Computed values

r²SCAN with independent particles and HSE06's gap predicts that scheelite-type strontium tungstate (on the r2SCAN structure) has an electronic permittivity of 3.65. DFT-r2SCAN gives beta-MgMoO4 (space group C2/m) a lattice constant a of 10.289 Å, a lattice constant b of 9.276 Å, a lattice constant c of 7.042 Å and a cell angle β of 107.12 degrees. rev-vdW-DF2 predicts that orthorhombic NaIn(TeO₃)₂ (space group Pbca, no. 61) has a computed least direct gap of 2.96 eV. DFT-r2SCAN predicts that cubic potassium (space group Im3̄m, no. 229) has a lattice constant a of 5.346 Å. Experiment gives K (Im-3m) a = 5.2 Å. DFT-HSE06 predicts that BaCoF4 (space group Cmc21) has a computed band gap of 5.16 eV. DFT-r2SCAN gives zinc-blende beryllium selenide a lattice constant a of 5.167 Å. Measurements on BeSe (F-43m) find a = 5.139 Å (sphalerite, 298 K). vdW-DF3-opt2 gives cubic lithium fluoride (space group Fm3̄m, no. 225) a formation energy of -3.10 eV/atom. As measured, LiF (Fm-3m) has a formation enthalpy of -616 kJ/mol (298 K). optB86b-vdW gives NaCl-type thulium arsenide a lattice constant a of 5.695 Å. Experiment gives it a = 5.711 Å (NaCl type). G₀W₀@r²SCAN gives KAsSe2 (space group Cc) (on the r2SCAN+rVV10 structure) a computed least direct gap of 2.93 eV. vdW-DF2 predicts that Nb₂CAs MAX phase has a longitudinal speed of sound of 6.41 km/s, a transverse speed of sound of 3.70 km/s and a Debye temperature of 488 K. When it is measured, the Debye temperature is 520 K (211 MAX phase, calorimetric). AM05 gives orthorhombic indium(III) telluride (space group Imm2, no. 44) a lattice constant a of 4.395 Å, a lattice constant b of 13.203 Å and a lattice constant c of 6.274 Å. r²SCANh gives Cs (space group Fm-3m) a volume of 124.5 Å³/atom. Measurements on Cs (Im-3m) find a volume of 111.66 Å³/atom (78 K, diffraction). r²SCAN+D4 gives Rb5Li6B11O22 (space group C2) a lattice constant a of 11.576 Å, a lattice constant b of 7.099 Å, a lattice constant c of 13.671 Å and a cell angle β of 106.64 degrees. B3LYP predicts that phenakite-type FLiBe has a computed least direct gap of 10.18 eV. RPA predicts that rock-salt ytterbium monoselenide (on the r2SCAN+rVV10 structure) has a bulk modulus of 57 GPa. When YbSe (Fm-3m) is measured, the bulk modulus is 61 GPa. HSE06+D3 predicts that calcite-type cobalt carbonate (remark: D3 may have made this false) has an elastic constant C33 of 163 GPa, an elastic constant C44 of 56.2 GPa and an elastic constant C66 of 80.6 GPa.